CrVO<sub>4</sub>-III, temperature: 300 by r2SCAN => four-phonon scattering rate of heat-carrying phonons normalized to their total rate at 300 K (Boltzmann equation, r2SCAN functional) 3.2 %, Λ<sub>50</sub> at 300 K (phonon BTE, r2SCAN) 76.6 nm
TlCuZrS<sub>3</sub> [No. 63] by HSE06 => a-axis lattice thermal conductivity at 300 K (BTE, HSE06) 2.02 W m⁻¹ K⁻¹, phononic thermal conductivity κ<sub>ph</sub> parallel to the crystallographic b axis at 300 K from the BTE at the HSE06 level 0.26 W m⁻¹ K⁻¹, c-axis lattice thermal conductivity at 300 K from the Boltzmann transport equation with HSE06 1.56 W m⁻¹ K⁻¹, κ-weighted median phonon MFP (HSE06, BTE, 300 K) 3.5 nm, directionally averaged lattice thermal conductivity κ<sub>L</sub> of the isotopically pure crystal at 300 K from the HSE06 phonon BTE 1.29 W m⁻¹ K⁻¹, relative contribution of four-phonon processes to the scattering of heat-carrying modes at 300 K, from the Boltzmann transport equation with HSE06 20.2 %
FeCo<sub>3</sub>Al<sub>2</sub> [No. 123] by r2SCAN => shear modulus 125 GPa, E-modulus 307 GPa
La<sub>4</sub>MgTi<sub>3</sub>O<sub>12</sub> [No. 2] by r2SCAN => magnetic moment per atom 0.10 μB per atom
ZnGa<sub>2</sub>GeN<sub>4</sub> [No. 121] by G0W0@r²SCAN, with spin-orbit coupling where it matters, averaged at 300 K, over all directions => average effective mass of holes in one-shot GW 0.91 m_e
GeV<sub>3</sub>O<sub>9</sub> [No. 9] by r²SCAN+U => volume 14.6 Å³ per atom
Y<sub>3</sub>Cu<sub>3</sub>Sb<sub>4</sub> [No. 220] by r2SCAN => magnetic moment per atom 0.00 μB per atom
Th<sub>3</sub>In [No. 221] by r2SCAN => second-largest principal plasma energy ħω_p as a fraction of the largest 1, solar absorption efficiency of a flat surface 28 %, visible light transmittance of a film 10 nm thick 13 %, −ε<sub>1</sub>/ε<sub>2</sub> at 633 nm 0.42, 633 nm reflectivity 71 %, reflectance contrast between polarisations at 633 nm 0 points
Cd2Si2BiAs3 [C2] by AMSET without the carriers' screening of phonons (r²SCAN's bands fitted to HSE06's, with spin-orbit coupling) => AMSET-calculated electron mobility μ<sub>e</sub> at 300 K 3424 cm2/V·s, maximum n-type power factor at 300 K (AMSET) 8.0 μW/(cm K²), AMSET-predicted Seebeck coefficient α at 300 K for 10¹⁹ cm⁻³ electron doping -51 μV/K, peak n-type ZT at 300 K with an assumed lattice thermal conductivity 0.21, AMSET electron mobility along the second-best axis at 300 K 3442 cm2/V·s, electron POP scattering rate at 300 K (undoped crystal) 7.5 per ps
Ba<sub>2</sub>CuUO<sub>6</sub> [No. 87] by HSE06 (remark: the magnetic order is undecided) => largest atomic magnetic moment 0.74 Bohr magnetons, magnetization 0.00 T, energy of the lowest non-ferromagnetic order relative to the ferromagnetic state 0.0 meV per magnetic atom
Mg<sub>2</sub>ZrCu [No. 129] by r²SCAN, with independent particles => k<sub>film</sub>(193 nm) 1.71, index of refraction of the film at 193 nm 0.71, film thickness required to reach an optical density of 3 at 193 nm 68 nm
Sr<sub>3</sub>InP<sub>3</sub> [No. 62] by HSE06 => volume 27.7 Å³ per atom; vs experimental value: volume 27.47 Å³/atom (diffraction)